Calculated properties

When FeB (Pnma) is measured, the volume is 8.23 Å³/atom (300 K, diffraction).
Q: What does r2SCAN give for FeB (space group I41/amd)?
A: The volume is 8.2 Å³/atom.

Task: estimate the r2SCAN+rVV10 with HSE06 band edges result for the SrCl2(110)/SrCN2(01-12) heterointerface.
Answer: valence-band edge of SrCl2 above that of SrCN2 -1.90 eV and conduction-band edge of SrCl2 above that of SrCN2 0.338 eV